Simulation summary

- CdS (F-43m), on the lattice of CdSe: r2SCAN B_0 32 GPa; vs experimental value: unstrained CdS (P63mc): bulk modulus 62 GPa
- SiGe (R3): GFN1-xTB (tight binding) B_0 64 GPa
- AlBNSb (P-6m2): rVV10 (remark: doubtful: it relaxed to a cell whose proportions differ from the given one's by over 8%) B_0 61 GPa
- LiBiTi2O6 (P4/mmm): PBE B_0 178 GPa
- AuZnGa (F-43m): PBEsol B_0 97 GPa
- Pd3Ir (Pm-3m): PBEsol B_0 251 GPa
- Ag4TiS4 (I-42m): MACE-MPA-0 (machine-learned potential) B_0 40 GPa
- TiNb2N3 (Immm): MACE-MPA-0 (machine-learned potential) B_0 287 GPa
- TaNbMo2Ni12 (Pmm2): MACE-MPA-0 (machine-learned potential) B_0 222 GPa
- YIn4N5 (Immm): PET-OMAD-S (machine-learned potential) B_0 159 GPa
- Bi2Sb2S3Te3 (Cm): PET-MAD-S 1.6+D3(BJ) (machine-learned potential) B_0 29 GPa
- HgZnTe2 (R3m): PET-OMat-S+D3(BJ) (machine-learned potential) B_0 43 GPa
- CdI2 (P42/nmc): MACE-MPA-0+D3(BJ) (machine-learned potential) B_0 13 GPa; vs experimental value: CdI2 (CdI2 type, P-3m1): bulk modulus 18.04 GPa (298 K, isothermal, Hill average from single-crystal constants, Brillouin scattering)
- TaMoC2 (P4/mmm): PET-MAD-S 1.6 (machine-learned potential) B_0 283 GPa
- MgZnO2 (Pmn21): rigid-ion Morse (force field) B_0 136 GPa
- Zn4TeO7 (F-43m): MACE-MPA-0 (machine-learned potential) B_0 116 GPa
- LaPtSb (P-6m2): PBEsol B_0 97 GPa
- SiC3 (P-4m2): rev-vdW-DF2 B_0 276 GPa
- zinc-blende AlP (F-43m): PBE+D3(BJ) B_0 89 GPa; vs experimental value: bulk modulus 95 GPa
- Ti3Al3C5 (P63/mmc): PET-OMAD-S (machine-learned potential) B_0 205 GPa
- GeSi3C (R3m): MACE-MPA-0 (machine-learned potential) B_0 93 GPa
- InGa2Sb3 (P63mc): PET-OMat-S (machine-learned potential) B_0 40 GPa
- Mg2HfSiO6 (R3), on the lattice of Mg2TiSiO6: PBE B_0 191 GPa
- TiMoN (R3m): PBE B_0 226 GPa